Simulation summary

Task: estimate the PET-MAD-S 1.6 (machine-learned potential) result for BaHgAsH (P4/nmm) (biaxial ε∥ = -0.5%, (001) plane).
Answer: average volume per atom 23.2 Å^3/atom

Task: estimate the PET-MAD-S 1.6 (machine-learned potential) result for Ti₄S₇Te (R3m).
Answer: average volume per atom 20.7 Å^3/atom

Q: What does HSE06+D3(BJ) give for ZrPtSSe₃ (P3m1) (biaxial ε∥ = +1.5%, (0001) plane)?
A: The average volume per atom is 21.7 Å^3/atom.

Q: What does r2SCAN give for WMnFeAl (F-43m) (biaxial ε∥ = +2%, (001) plane)?
A: The average volume per atom is 12.6 Å^3/atom.

Task: estimate the PET-OMAD-S+D3(BJ) (machine-learned potential) result for Cs₂RbIrH₆ (Fm-3m).
Answer: average volume per atom 16.1 Å^3/atom

Task: estimate the LAK result for NaMgSb (P4/nmm).
Answer: average volume per atom 27.8 Å^3/atom
Measurements on it find a volume of 27.57 Å³/atom (diffraction).

Q: What does r²SCAN+rVV10 give for LaAgW₂O₈ (I-4)?
A: The average volume per atom is 13.8 Å^3/atom.

Q: What does PET-MAD-S 1.6 (machine-learned potential) give for Ti2Mg (Cmcm)?
A: The average volume per atom is 18.4 Å^3/atom.